Within LDA, LuWO4 (P2/c) (+0.8% biaxial strain in the (010) plane) is found to have a DOS within ~0.4 eV of EF of 0.460 states/eV per atom. Within vdW-DF3-opt2, orthorhombic ZrTi2Nb6 (Fmmm, No. 69) is found to have a DOS within ~0.4 eV of EF of 1.525 states/eV per atom and a mixing energy relative to TiNb2 and ZrNb2 in the I4/mmm structure of 14.57 meV atom⁻¹. orthorhombic Ti3Co2IrAl6 (Cmmm, No. 65) was studied in PBEsol (remark: doubtful: it relaxed to a cell whose proportions differ from the given one's by over 8%), where its DOS within ~0.4 eV of EF equals 0.706 states/eV per atom, its Voigt–Reuss–Hill shear modulus equals 87.82 GPa, its Hill-averaged Young's modulus equals 220.6 GPa, its highest phonon frequency at q = 0 for the cell used in the calculation equals 379.3 cm^-1, its mixing energy relative to TiCoAl2 and TiIrAl2 in the P4/mmm structure equals 2.763 meV atom⁻¹ and its Poisson's ratio (Hill) equals 0.256. Within vdW-DF2, monoclinic La6SbAs3Se2 (C2, No. 5) is found to have a DOS within ~0.4 eV of EF of 0.499 states/eV per atom. Within HISS, orthorhombic NbTaV (Imma, No. 74) is found to have a DOS within ~0.4 eV of EF of 0.827 states/eV per atom and a highest phonon frequency at q = 0 for the cell used in the calculation of 309.2 cm^-1. Within OFR2, orthorhombic Sn2Si2Ge3C (Cmm2, No. 35) is found to have a DOS within ~0.4 eV of EF of 0.153 states/eV per atom and a mixing energy relative to Sn2Si5C and Sn2Ge5C in the Cmm2 structure of -27.75 meV atom⁻¹. PtNi3 (R-3m) was studied in AM05, where its DOS within ~0.4 eV of EF equals 1.562 states/eV per atom, its spin polarisation near the Fermi level equals -51.35 % and its maximum site-projected spin moment equals 0.661 Bohr magnetons. Within PBEsol, monoclinic WInO4 (P2_1/c, No. 14) ([100] axis strained uniaxially by -1.2%) is found to have a DOS within ~0.4 eV of EF of 0.401 states/eV per atom, a strain energy per atom of 0.708 meV atom⁻¹ and a σ (uniaxial, tension positive) of -1.534 GPa. orthorhombic Cd2SnS3 (Immm, No. 71) was studied in LDA, where its DOS within ~0.4 eV of EF equals 0.134 states/eV per atom. orthorhombic CdTiRuIr (Imm2, No. 44) was studied in HSE06, where its DOS within ~0.4 eV of EF equals 0.555 states/eV per atom. Within HSE06, cubic MgMo2O4 (Fd-3m, No. 227) (at p = 6 GPa) is found to have a DOS within ~0.4 eV of EF of 0.324 states/eV per atom. monoclinic Sc4TiVNi6 (C2/m, No. 12) (at p = 10 GPa) was studied in r2SCAN+rVV10, where its DOS within ~0.4 eV of EF equals 0.726 states/eV per atom. cubic perovskite lanthanum ferrite was studied in PBEsol, where its DOS within ~0.4 eV of EF equals 0.513 states/eV per atom, its spin polarisation near the Fermi level equals -65.01 % and its maximum site-projected spin moment equals 2.377 Bohr magnetons. In the lab, LaFeO3 (orthorhombic perovskite, Pnma) shows an ordered moment of 3.9 μB (for Fe). tetragonal RhAg4 (I4/m, No. 87) was studied in r2SCAN, where its DOS within ~0.4 eV of EF equals 0.534 states/eV per atom and its highest phonon frequency at q = 0 for the cell used in the calculation equals 171.0 cm^-1. Within PBEsol, tetragonal TiGaN2 (P4/mmm, No. 123) is found to have a DOS within ~0.4 eV of EF of 0.343 states/eV per atom, a Voigt–Reuss–Hill shear modulus of 139.4 GPa, a Hill-averaged Young's modulus of 350.1 GPa, a highest phonon frequency at q = 0 for the cell used in the calculation of 580.2 cm^-1, a Poisson's ratio (Hill) of 0.256 and a longitudinal sound speed in the polycrystalline material of 8.206 km s⁻¹. Within OFR2, orthorhombic HfIr2Ga (Fmmm, No. 69) is found to have a DOS within ~0.4 eV of EF of 0.226 states/eV per atom. Within r2SCAN, orthorhombic HfMoGe (Pnma, No. 62) (+1.5% equibiaxial strain in (100)) is found to have a DOS within ~0.4 eV of EF of 0.426 states/eV per atom, a strain energy per atom of 7.322 meV atom⁻¹ and a half-trace of the in-plane stress tensor (compression negative) of 4.532 GPa. Within r2SCAN, Ga2AlN2As (P3m1) (at 6 GPa) is found to have a DOS within ~0.4 eV of EF of 0.107 states/eV per atom. tetragonal AuAgSn4 (P4/mmm, No. 123) was studied in HSE06, where its DOS within ~0.4 eV of EF equals 0.407 states/eV per atom. monoclinic Fe2NiB2 (P2/m, No. 10) was studied in PBEsol+SOC, where its DOS within ~0.4 eV of EF equals 0.950 states/eV per atom, its maximum site-projected spin moment equals 1.531 Bohr magnetons and its largest magnitude of the atomic orbital moment μL equals 0.027 Bohr magnetons. HfTiSe4 (Pmn21) (on the lattice of HfTiS4) was studied in TPSS, where its DOS within ~0.4 eV of EF equals 0.281 states/eV per atom. Within HSE06, tetragonal RhIn2 (I4/mcm, No. 140) is found to have a DOS within ~0.4 eV of EF of 0.409 states/eV per atom. YMnRuSi2 (I-4m2) was studied in PBEsol (remark: doubtful: it relaxed to a cell whose proportions differ from the given one's by over 8%), where its DOS within ~0.4 eV of EF equals 0.522 states/eV per atom, its spin polarisation near the Fermi level equals -21.03 %, its highest phonon frequency at q = 0 for the cell used in the calculation equals 422.4 cm^-1, its maximum site-projected spin moment equals 2.470 Bohr magnetons and its mixing energy relative to YMn2Si2 and YRu2Si2 in the I4/mmm structure equals 6.249 meV atom⁻¹. Within HISS, rhombohedral Ag6TeS6 (R-3m, No. 166) is found to have a DOS within ~0.4 eV of EF of 0.113 states/eV per atom. Within BLYP, monoclinic ordered La3SbSe1.5S0.5 (C2, No. 5) is found to have a DOS within ~0.4 eV of EF of 0.573 states/eV per atom. Within SCAN, cubic Ti4C (Pm-3m, No. 221) is found to have a DOS within ~0.4 eV of EF of 1.352 states/eV per atom. Within WC, tetragonal La3Zn2 (I4/mmm, No. 139) is found to have a DOS within ~0.4 eV of EF of 1.106 states/eV per atom. Within HSE06, monoclinic PdTeSe (P2_1/c, No. 14) is found to have a DOS within ~0.4 eV of EF of 0.403 states/eV per atom. Within PBEsol, orthorhombic Fe6Al3VSi2 (Cmmm, No. 65) ([001] axis strained uniaxially by +1.6%) is found to have a DOS within ~0.4 eV of EF of 0.754 states/eV per atom, a strain energy per atom of 2.491 meV atom⁻¹ and a σ (uniaxial, tension positive) of 4.530 GPa. Within rVV10, triclinic AgC2SeSO6F6 (P1, No. 1) is found to have a DOS within ~0.4 eV of EF of 0.159 states/eV per atom, a Voigt–Reuss–Hill shear modulus of 6.08 GPa, a Hill-averaged Young's modulus of 16.01 GPa, a highest phonon frequency at q = 0 for the cell used in the calculation of 1176 cm^-1, a mixing energy relative to AgC2S2O6F6 and AgC2Se2O6F6 in the P-1 structure of -0.595 meV atom⁻¹ and a Poisson's ratio (Hill) of 0.316. Within r2SCAN, tetragonal MgLa2TlN (P4/mmm, No. 123) is found to have a DOS within ~0.4 eV of EF of 0.365 states/eV per atom. monoclinic La6As2SbBi3 (C2/m, No. 12) was studied in TM, where its DOS within ~0.4 eV of EF equals 0.216 states/eV per atom.